With PBE+D3(BJ), we obtain for a sheet of TaAsCl [#160] (3-layer slab) (remark: doubtful) a work function φ of 4.95 eV.
With MACE-MPA-0 (machine-learned potential), we obtain for a neutral Mg vacancy in CdMgZn2S4 [P3m1] (32-atom cell, from the pure elements) an E<sub>f</sub> of 4.92 eV.
Calculations on the ordered Ga<sub>0.2</sub>Al<sub>0.8</sub>As(11-20) surface [#160] (d<sub>slab</sub> = 8.1 Å) with PBE+D3(BJ) yield an E<sub>vac</sub> − E<sub>CBM</sub> of 4.17 eV.
With PBE, we obtain for the ordered InP<sub>0.5</sub>Sb<sub>0.5</sub>(11-20) surface [#156] (d<sub>slab</sub> = 8.9 Å) an IP of 4.94 eV.
With HSE06, we obtain for the (100) surface of Pb2SnSe3 [Immm] (4.3 Å film) a theoretical min. direct gap of 2.171 eV. In the lab, Pb2SnSe3 (alloy, Fm-3m) shows a band gap of 0.1 eV (film, doped, 2 K, infrared Landau-level magneto-spectroscopy).
With r²SCAN, we obtain for a neutral Si vacancy (site 1 of 3) in Ge3Si3C2 [P3m1] (32-atom cell) a D(E) averaged from about 0.4 eV below to about 0.4 eV above E<sub>F</sub> of 0.154 states/eV per atom.
With LDA, we obtain for Cd substituting for Sb (next to 6 Se) in GeSb2Se2Te2 [R3m] (1 in 8) (remark: doubtful: it includes the strain energy of another functional's geometry) a substitutional energy of -0.48 eV.
With HSE06, we obtain for tantalum pentoxide [#65] a theoretical min. direct gap of 4.201 eV. Measurements on Ta2O5 (Amm2) find a band gap of 4.0 eV (powder, diffuse reflectance).
Calculations on SrTiNi<sub>2</sub>Sb<sub>2</sub> [#160] with PBEsol yield a D(E) averaged from about 0.4 eV below to about 0.4 eV above E<sub>F</sub> of 0.317 states/eV per atom.
With PBE, we obtain for a (111) film of Ni<sub>3</sub>Fe (≈8 Å thick, Ni → Pt substitution at the outermost Ni sites) (remark: doubtful) a D(E) averaged from about 0.2 eV below to about 0.2 eV above E<sub>F</sub> of 0.787 states/eV per atom and a spin polarisation in the vicinity of the Fermi level of -58.07 %.
With PBE+D3(BJ), we obtain for Sn<sub>3</sub>S<sub>2</sub>Se<sub>4</sub> [#8] a cell parameter a of 13.56 Å, a lattice constant b of 3.788 Å, a unit-cell parameter c of 8.853 Å, a calculated density of 5.526 g/cm^3, a ⟨d<sub>NN</sub>⟩ of 2.655 Å and a lattice angle β of the conventional cell of 103.5 degrees.
With MACE-MPA-0 (machine-learned potential), we obtain for rock salt yttrium arsenide [#225] a V/N of 24.9 Å^3/atom. In the lab, it shows a volume of 24.21 Å³/atom (diffraction).
Calculations on a Ni<sub>Cu</sub> center in CuInSTe [#160] (1-in-7 replacement) with r²SCAN yield a substitutional energy of 0.19 eV.
With PBEsol, we obtain for Cu<sub>3</sub>VSeS<sub>3</sub> [#160] a theoretical band-gap energy of 0.88 eV.
With PBE+D3(BJ), we obtain for a S<sub>Se</sub> center (next to 1 In and 2 Sb) in InSb<sub>3</sub>Se<sub>2</sub>Te<sub>4</sub> [#1] (1-in-6 replacement) a cell parameter a of 4.191 Å, a lattice constant b of 7.190 Å, a unit-cell parameter c of 10.10 Å, a ⟨d⟩ from the doped site to its 3 NNs of 2.665 Å and a change in average atomic volume of -0.433 %.
Calculations on a neutral Ru<sub>i</sub> center in Zr<sub>2</sub>RuC [#194] (32-atom supercell, referenced to the pure elements) with PBEsol (remark: doubtful: the cell's symmetry or starting geometry may have kept it from a lower structure) yield an E<sub>f</sub> of 1.10 eV.